Computed values

According to LDA, Ni₅Bi₃In₄ [P3m1] has an electronic DOS in a window of about ±0.4 eV centered on the Fermi energy of 0.685 states/eV per atom.
According to r2SCAN+D3(BJ), C₇H₃F₂Sb [P2₁/m] has a V/N of 13 Å3/atom.
According to GGA-PBEsol, Y₂TiNiSi₂ [P-4m2] has a V/N of 18 Å3/atom.
According to SevenNet-l3i5 (machine-learned potential), 4H-zinc(II) sulfide (uniaxial strain ε = -1% along [0001]) has a V/N of 20 Å3/atom. Experimentally, unstrained ZnS (4-layer polytype, P63mc) has a volume of 19.81 Å³/atom (diffraction).
According to GGA-PBEsol, Ag2SnS2Te [Cmc21] (+1.5% uniaxial strain along [100]) has a V/N of 26 Å3/atom.
At the LDA level, CoPd [P4/nmm] shows a V/N of 12 Å3/atom.
At the LDA level, AlSiSb [P-3m1] shows a calculated band gap of 0.0 eV.
According to r2SCAN-L, Sn₂BiAsSe₅ [Cmc2₁] has a calculated band gap of 0.2 eV.
At the LDA level, Cu₅NiAl₆ [Cmmm] shows an electronic DOS in a window of about ±0.4 eV centered on the Fermi energy of 0.234 states/eV per atom.
According to vdW-DF, PdSnSe₃ [C2/m] (remark: doubtful: it includes the strain energy of another functional's geometry) has a ΔHf of -0.2 eV/atom.
According to r²SCAN, Cs₂SnCl₂At₂ [I4/mmm] has a calculated band gap of 1.8 eV.
At the BEEF-vdW level, Be₃Zn₃S₄Te₂ [P3m1] shows a calculated band gap of 1.4 eV.